formula  symmetry  case  observed  theory  volume [Å³/atom]
Cs₂NaGaBr₆  Fm3̄m  -  -  PET-OMat-S (machine-learned potential)  34.6
AlYSn₂  I4/mmm  -  -  r2SCAN+D3(BJ)+SOC  23.1
SnGeSiO6  P312  -  -  PBEsol  9.7
Mg₂Zn₂SnGeO₈  C2/m  -  -  rigid-ion Morse (force field)  10.9
chalcopyrite ZnGeN₂  -  +0.5% biaxial strain in the (001) plane  unstrained ZnGeN2 (Pna21): volume = 11.40 Å³/atom (diffraction)  PBEsol  11.3
AlTlSb₂  I4̄2d  -  -  HSE03  33.0
La₂Co₃Ge  R3̄m  -  -  r2SCAN  16.8
Mg5S3SeTe  Imm2  -  -  r2SCAN  25.3
La2GaSi2  P4/mbm  -  -  HSE06  24.2
InGa2P2Sb  Cm  -  -  vdW-DF-C09  25.0
NaAg₂TlCl₆  R3  -  -  PBEsol  24.3
NbMoCu6  P4/mmm  -  -  PBEsol  12.7